Calculated properties

According to DFT (PBE), a two-dimensional structure of ReMoS2Se2 has a work function φ of 4.41 eV.
At the rSCAN level, Zr6FeTe2 (space group P-62m) shows a DOS near EF (about ±0.2 eV) of 0.739 states/eV per atom.
At the PBE+U level, Cs2RbCoO3 (space group P213) shows an a-axis length of 9.115 Å.
At the DFT (PBEsol) level, β-CoGa (-0.8% [111] uniaxial strain) shows a volume per atom of 11.6 Å3/atom. In experiments on unstrained CoGa (Pm-3m), the volume is 11.92 Å³/atom (diffraction).
According to DFT (PBE), Cs3IBr2 (space group P-6m2) has a CBM effective mass of 0.39 m0.
According to DFT (PBE), Ni4Ge3As9 (space group Cm) has a volume per atom of 18.3 Å3/atom.
According to DFT (PBEsol), CdSnO2 (space group P4mm) (at 2 GPa) has a theoretical energy gap of 0.30 eV.
At the HSE06 hybrid DFT level, MgGeFe4O8 (space group F-43m) (FM spin arrangement) shows a magnetic moment of 1.29 μ_B/atom.
According to DFT (PBEsol), YGaAl2N4 (space group P-42m) has a CBM effective mass of 0.23 m0.
According to DFT (PBEsol), Zr2TiGeO8 (space group Cm) (under 5 GPa pressure) has a theoretical energy gap of 3.27 eV.
At the optB86b-vdW level, HfSnO4 (space group I41md) (remark: doubtful: it includes the strain energy of another functional's geometry) shows a heat of formation of -2.79 eV per atom.
According to DFT (PBEsol), SrBiNO2 (space group I4/mcm) (at 7.5 GPa) has a change in cell volume of -5.848 %.